First-principles data

* tetragonal perovskite TiBaO3: HSE06 hybrid DFT ΔHf -3.23 eV atom⁻¹ [lab value: formation enthalpy -1659.8 kJ/mol (298 K)]
* BiIn3Se2 (I4/mmm): RPBE (remark: on (110)) Cdl (RPBE) 15.1 μF/cm², PZC (RPBE) -0.67 V
* Ga2SrO4 (P2_1): r2SCAN meta-GGA atomic volume 14.5 Å³/atom [lab value: Ga2SrO4 (P21/c): volume 14.42 Å³/atom (diffraction)]
* W8NiZn15O32 (P1): r2SCAN+U atomic volume 13.3 Å³/atom
* AlSc3O (Pm-3m), (211) surface: r2SCAN+rVV10 surface formation energy 1.73 J m-2
* Nb2Ba4O9 (P321): HSEsol ΔHf -3.08 eV atom⁻¹
* Bi2TeS2 (R3m): rev-vdW-DF2 ΔHf -0.35 eV atom⁻¹
* Co8Fe (I4/mmm): r2SCAN+rVV10 highest magnetic moment on any atom 2.96 μB, magnetic polarization J 2.14 T, unsigned degree of spin polarisation at EF 69 %, energetic preference for ferromagnetism over the lowest-lying alternative ordering 107 meV per magnetic atom
* Sr2SiS4 (P2_1/m): r2SCAN meta-GGA ΔHf -1.82 eV atom⁻¹
* Zn2Pd3Er (P6_3/mmc): r2SCAN meta-GGA atomic volume 16.6 Å³/atom
* Sr2RuNbO6 (I4/m), (100) surface: r2SCAN meta-GGA work function φ 4.18 eV
* IrMnNdSi2 (I-4m2): r2SCAN meta-GGA ρ 8.70 g/cc, E_compound − E_competing phases -43 meV/atom, DOS(EF) 0.31 per eV per atom
* In2Rb4Te5 (P-1): r2SCAN+rVV10 ρ 4.37 g/cc, E_compound − E_competing phases 15 meV/atom, atomization energy per atom 2.91 eV atom⁻¹
* Pd2HfGa (P63/mmc), (10-16) surface: r2SCAN meta-GGA surface formation energy 1.85 J m-2
* Mg36MnIr17 (P4/mmm): r2SCAN meta-GGA G 51 GPa, Young's modulus E 126 GPa
* ZnSb2O4 (P4_2/mbc): HSE06 hybrid DFT net spin moment 0.00 μB per atom
* Zr12BeCa7O32 (Cm): HSE06 hybrid DFT calculated band gap 5.20 eV
* MgCN2 (I-42d): r2SCAN meta-GGA ΔHf -0.66 eV atom⁻¹ [lab value: MgCN2 (R-3m): formation enthalpy -60.3 kcal/mol, or -0.654 eV/atom (298 K)]
* TiGeSb (P4/nmm), (001) surface: r2SCAN meta-GGA (remark: on (001), next to Sb) r²SCAN barrier height ΔE‡ for dissociating adsorbed H2O 1.06 eV, r2SCAN H2O(g) dissociative chemisorption barrier 0.92 eV, energy of dissociatively adsorbed H2O with adjacent fragments, using the r²SCAN functional 0.19 eV, r2SCAN transition-state energy for H2O dissociation 0.92 eV
* TaNbS4 (Pm), (001) surface: vdW-DF3-opt2 surface formation energy 0.21 J m-2
* SbB3O6 (C2), (20-1) surface: HSE06, as a correction to r2SCAN+rVV10 ionisation potential at the HSE06 level 8.43 eV, electron affinity (EA) from the HSE06 hybrid functional 3.18 eV
* NiFe5 (Cmmm): r2SCAN+rVV10 atomic volume 11.5 Å³/atom
* Li2MgGeTe4 (I-42m): r2SCAN meta-GGA compression modulus 28 GPa
* Bi3Ca2Sr3 (P6_3/mcm), compare: mixture: LDA against the same mixture relaxed again ΔE_LDA vs. competing-phase mixture 4 meV/atom